At the PET-OMat-S+D3(BJ) (machine-learned potential) level, K₄MgNi₃F₁₂ [Im3̄m, cubic] (remark: not the ground state) shows a transverse speed of sound in a polycrystal of 3.406 km/s and an elastic Debye temperature of 478.3 K.
At the DFT (PBE) level, the In₃Ga₂As₅ (010) surface [Cm, monoclinic] (6.4-Å-thick slab) shows an ionization energy of 4.95 eV.
According to DFT-LDA, In substituting for Sn in SnGeS4 [P3m1] (1 in 4) has a net spin moment of the cell of 0.948 μB and a largest spin moment on one atom of 0.130 μB.
At the PBE0@PBE level, Ga4Se3S [Cm] shows a computed band gap of 2.57 eV.
According to DFT (PBE), the Ti₂PtZn (110) surface [P4mm, tetragonal] (9.1-Å-thick slab) has a mean distance to the nearest neighbour of 2.635 Å, a distance between the film's outermost nuclei of 7.491 Å and a shortest distance between two atoms of 2.507 Å.
According to PBE+U, TiVO₄ [Pmn2₁, orthorhombic] has a largest spin moment on one atom of 0.943 μB.
At the HSE06@PBE level, a free-standing 2D crystal of Si₂AsP [Cm, monoclinic] (2 ML) (remark: doubtful) shows an ionization energy of 5.49 eV.
According to PW91, GeSiCSn [P3m1, trigonal] has a computed band gap of 0.00 eV.
At the SevenNet-0 (machine-learned potential) level, AuZnGa [P6̄2m, hexagonal] shows an elastic constant C11 of 99.71 GPa, an elastic constant C12 of 88.83 GPa, an elastic constant C13 of 65.04 GPa, an elastic constant C33 of 65.33 GPa and an elastic constant C44 of -0.99 GPa.
According to DFT (PBEsol), a neutral palladium vacancy in Pt₃PdSi₄ [Pm, monoclinic] (supercell of 32 atoms) has a mean outward shift of the defect site's first shell of neighbours of -0.098 Å and a largest shift of a host atom of 0.223 Å.
At the PBE0 level, Si substituting for Al (site 1 of 3) in InAl3N4 [P3m1] (8.33% Si) shows a computed widest gap near the Fermi level of 1.441 eV and a computed gap between filled and empty levels of 0.000 eV.
At the DFT (PBEsol) level, Zr₆Co₄GeSi₅ [Cm, monoclinic] shows a lattice constant a of 9.901 Å, a lattice constant b of 3.829 Å, a lattice constant c of 12.93 Å and a β of the conventional cell of 90.82 °.
According to Stillinger-Weber (force field), zinc-blende ZnSe [F4̄3m, cubic] has a volume of 22.8 Å³ per atom. As measured, ZnSe (F-43m) has a volume of 22.55 Å³/atom (diffraction).
At the DFT (PBEsol) level, the Hf₂SiSn (010) surface [P2₁/m, monoclinic] (7.8-Å-thick slab) shows a density of states within about 0.2 eV of the Fermi level of 0.536 states/eV per atom.
According to r2SCAN+D3(BJ), InGaSe₂ [Cm, monoclinic] has a volume of 25.6 Å³ per atom.
At the rVV10 level, a sulfur substitutional on selenium (site 2 of 4) in NbW₃Se₈ [P6̄m2, hexagonal] (1 in every 24 substituted) shows a substitution energy of -0.60 eV.